First-principles data

Fe11Co5 in Pm-3m, cubic | r2SCAN meta-GGA | formation energy per atom: -0.15 eV per atom
ZnBe3Te4 in P-43m, cubic | r2SCAN+rVV10 | lattice thermal conductivity along the a axis at 300 K from the Boltzmann transport equation with r2SCAN: 26.14 W m⁻¹ K⁻¹ | lattice thermal conductivity along the b axis at 300 K (BTE, r2SCAN): 26.14 W m⁻¹ K⁻¹ | lattice thermal conductivity along [001] at 300 K obtained by solving the BTE with r2SCAN force constants: 26.14 W m⁻¹ K⁻¹ | phonon mean free path at which the normalized cumulative κL reaches 0.5 (BTE with r2SCAN, T = 300 K): 152.3 nm | isotopically pure average lattice thermal conductivity at 300 K (r2SCAN, BTE): 29.73 W m⁻¹ K⁻¹ | 4ph scattering rate Γ_4ph normalised by the total rate for heat-carrying modes at 300 K (BTE with r2SCAN force constants): 8.4 %
Co2NiGe2 in Pmma, orthorhombic | r2SCAN meta-GGA | root mean square Fermi velocity: 4.21 10⁵ m/s | plasma frequency along the a axis: 2.50 eV | ωp,b: 6.14 eV | c-axis plasma energy ħω_p: 2.67 eV
CuCd2InS4 in I-42m, tetragonal | HSE06 hybrid DFT | κ_lat (a axis, 300 K, HSE06 BTE): 7.68 W m⁻¹ K⁻¹ | lattice thermal conductivity along the b axis at 300 K from the Boltzmann transport equation with HSE06: 7.68 W m⁻¹ K⁻¹ | κL along c at 300 K (HSE06, phonon BTE): 8.41 W m⁻¹ K⁻¹ | phonon MFP at 50% of cumulative κL at 300 K from the HSE06 Boltzmann transport equation: 198.0 nm | mean phonon thermal conductivity κph at 300 K for isotopically pure material (Boltzmann transport, HSE06): 8.00 W m⁻¹ K⁻¹ | four-phonon scattering rate normalized to the total rate for heat-carrying phonons at 300 K (BTE at the HSE06 level): 21.1 %
NiSi2 in Fm-3m, cubic | r2SCAN meta-GGA | phonon-limited resistivity along the most conductive direction at 300 K: 11.69 μΩ·cm
RbCeCuSe3 in Cmcm, orthorhombic | HSE06 hybrid DFT | calculated minimum direct band gap: 1.80 eV
(11-20)-oriented wurtzite BP surface in P63mc, hexagonal | r2SCAN meta-GGA | surface formation energy: 1.73 J/m²
MgAu3 in Pm-3m, cubic | r2SCAN meta-GGA | rigidity modulus: 26 GPa | Young's modulus: 74 GPa
La3SnC in Pm-3m | r2SCAN+rVV10 | magnetic moment per atom: 0.00 μB per atom
Ba3Sr3Sb2N2 in P63/mmc | r2SCAN+rVV10 | mean atomic volume: 30.0 Å³ per atom
Co2Ge3 in C2/c | r2SCAN meta-GGA | rigidity modulus: 66 GPa | Young's modulus: 169 GPa
BaSrHfZrO6 in F-43m, cubic | r2SCAN+rVV10 | formation energy per atom: -3.66 eV per atom
AgHg2BS4 in I-4, tetragonal | an optimally tuned hybrid with spin-orbit coupling | calculated VBM–CBM gap: 1.35 eV
ordered Hf0.25Zr0.75N in P-6m2, hexagonal | r2SCAN meta-GGA | magnetic moment per atom: 0.00 μB per atom
Hf2InN in P63/mmc, hexagonal | r2SCAN meta-GGA | mean atomic volume: 16.7 Å³ per atom
TiW in Cmmm, orthorhombic | r2SCAN, for the best-conducting or the mean polarisation (remark: above a zero of ε1 at 2.31 eV that is too damped to count) | energy of the lowest-lying plasmon mode for the most conducting or the mean polarization: 10.36 eV
hexagonal WSi2 | r2SCAN meta-GGA | mean atomic volume: 13.3 Å³ per atom [observed: WSi2 (I4/mmm): volume = 13.48 Å³/atom (diffraction)]
Pd5InAl2 in I4/mmm, tetragonal | DFT (PBEsol) | magnetic moment per atom: 0.00 μB per atom
La3Pt4 in R-3, rhombohedral | r2SCAN+D4, for the best-conducting or the mean polarisation (remark: above a zero of ε1 at 1.08 eV that is too damped to count) | energy of the lowest-lying plasmon mode for the most conducting or the mean polarization: 12.10 eV
Ta2V2AuC3 in P63/mmc, hexagonal | r2SCAN meta-GGA | chroma C*: 4 | L* colour parameter: 79 | CIELAB a*: 3 | CIE 1976 colour parameter b*: 2 | minimum plasma frequency over polarization directions: 1.78 eV | ratio of the second-largest to the largest principal plasma energy: 0.74
LaCd6 in I4/mmm, tetragonal, spin-restricted | r2SCAN meta-GGA | mean atomic volume: 23.4 Å³ per atom
Mn2FeO5 in P21/m, monoclinic | r2SCAN+U | mean atomic volume: 11.0 Å³ per atom
CsCl-type LaAg in Pm-3m | r2SCAN meta-GGA | mean atomic volume: 27.8 Å³ per atom [observed: volume = 26.58 Å³/atom (diffraction)]
V2SiO4 in Fd-3m, cubic | r2SCAN+U | mean free path at which the normalized cumulative κph reaches 0.5 at 300 K in r²SCAN+U BTE calculations: 89.6 nm | Γ_4ph/Γ_total of heat-carrying phonons at 300 K (r2SCAN+U, BTE): 3.7 %
Pb3Sn in P-4m2, tetragonal | r2SCAN+rVV10 | mean atomic volume: 39.5 Å³ per atom
(102)-oriented Sr2TeF2 surface in I4/mmm, tetragonal | r2SCAN meta-GGA | surface formation energy: 0.56 J/m²
inverse spinel NiFe2O4 in Imma, orthorhombic, gap: HSE06, wavelength: 202, period: 105, width: 31, height: 157 | Meep, on r2SCAN+U with the gap of HSE06 | wire-grid polarizer extinction ratio at 202 nm: 34.4 dB | wire-grid polarizer transmittance at 202 nm: 29 %
TiGeO4 in Cmmm, orthorhombic | HSE06 hybrid DFT | κ_lat (a axis, 300 K, HSE06 BTE): 13.90 W m⁻¹ K⁻¹ | lattice thermal conductivity along the b axis at 300 K from the Boltzmann transport equation with HSE06: 16.12 W m⁻¹ K⁻¹ | κL along c at 300 K (HSE06, phonon BTE): 26.88 W m⁻¹ K⁻¹ | phonon MFP at 50% of cumulative κL at 300 K from the HSE06 Boltzmann transport equation: 24.9 nm | mean phonon thermal conductivity κph at 300 K for isotopically pure material (Boltzmann transport, HSE06): 19.26 W m⁻¹ K⁻¹ | four-phonon scattering rate normalized to the total rate for heat-carrying phonons at 300 K (BTE at the HSE06 level): 7.3 %
LaPt2Si2 in P4/nmm, tetragonal | r2SCAN meta-GGA | ρ: 10.62 g/cc | formation energy ΔEcp relative to the most competing phases: -83 meV/atom | energy of cohesion: 6.11 eV per atom | density of states at the Fermi level: 0.49 per eV per atom
LTT La2NiO4 | r2SCAN+U | rigidity modulus: 54 GPa | Young's modulus: 143 GPa
InGaS3 in P61 | r2SCAN+rVV10 | mean atomic volume: 23.3 Å³ per atom
LiAlTiO4 in Imma | HSE06 hybrid DFT | calculated minimum direct band gap: 4.34 eV